DFT results

## hexagonal Mo1 Pt1 (No. 187), same cell size and shape as MoRu
r²SCAN results
room-temperature resistivity: 9 μΩ·cm

## cubic Ag1 Al1 Sn1 (No. 216), same cell size and shape as PtAlSn
r²SCAN results
room-temperature resistivity: 15 μΩ·cm

## cubic Ag1 Al1 Ga1 Ni1 (No. 216)
r²SCAN results
room-temperature resistivity: 12 μΩ·cm

## hexagonal Mg1 Pd5 (No. 189), same cell size and shape as Pd5Zn
PBEsol results
room-temperature resistivity: 18 μΩ·cm

## orthorhombic Al2 Co1 Ru1 (No. 65)
r²SCAN results
room-temperature resistivity: 6 μΩ·cm

## Mo3IrRuAl3 (P3m1)
PBEsol results
room-temperature resistivity: 48 μΩ·cm

## cubic Hf4 N1 (No. 221)
PBEsol results
room-temperature resistivity: 26 μΩ·cm

## BaMgZn2Ga2 (P-3m1)
PBEsol results
room-temperature resistivity: 29 μΩ·cm

## TaZr2TiN4 (Pmm2), on the lattice of HfZr2TiN4
r²SCAN results
room-temperature resistivity: 29 μΩ·cm

## Sr2Zn3 (P-3m1)
PBEsol results
room-temperature resistivity: 28 μΩ·cm

## GeTi2SiSb2 (P-4m2)
PBEsol results
room-temperature resistivity: 21 μΩ·cm

## tetragonal Ca1 N1 Rh1 Si1 (No. 129)
r²SCAN results
room-temperature resistivity: 43 μΩ·cm

## tetragonal Al2 Ru5 Ta2 Ti1 (No. 123)
PBEsol results
room-temperature resistivity: 13 μΩ·cm

## orthorhombic B2 Hf1 Ta1 (No. 38)
r²SCAN results
room-temperature resistivity: 13 μΩ·cm

## tetragonal Au1 Cu2 Pd5 (No. 139)
r²SCAN results
remark: doubtful
room-temperature resistivity: 7 μΩ·cm

## Be (P63/mmc), +5.4% shear strain between [0001] and [11-20]
PBEsol results
room-temperature resistivity: 4 μΩ·cm
experiment: unstrained Be (α hcp, P63/mmc): resistivity 4 μΩ cm (293 K)

## A15 Nb3Sb, (110)-plane biaxial strain: +2.4%
PBEsol results
room-temperature resistivity: 72 μΩ·cm
experiment: unstrained Nb3Sb (Pm-3n): resistivity 70 μΩ cm (single crystal, 295 K, spot-welded leads)

## hexagonal P1 Pd1 Zr1 (No. 189)
PBEsol results
room-temperature resistivity: 108 μΩ·cm

## tetragonal Cu1 Mg1 Sr2 (No. 99), same cell size and shape as Sr2MgAg
r²SCAN results
room-temperature resistivity: 24 μΩ·cm

## rhombohedral Nb1 P2 Ti1 (No. 160)
PBEsol results
room-temperature resistivity: 32 μΩ·cm

## orthorhombic Li1 V3 (No. 65)
PBEsol results
room-temperature resistivity: 43 μΩ·cm

## cubic Ag1 Ga1 Mg1 Rh1 (No. 216)
PBEsol results
room-temperature resistivity: 12 μΩ·cm

## hcp Ti, uniaxially strained by +2% along [0001]
PBEsol results
room-temperature resistivity: 47 μΩ·cm
experiment: unstrained Ti (P63/mmc): resistivity 42 μΩ cm (293 K, handbook value)

## TaWMo2As4 (Pmm2), on the lattice of TaWMo2P4
r²SCAN results
room-temperature resistivity: 19 μΩ·cm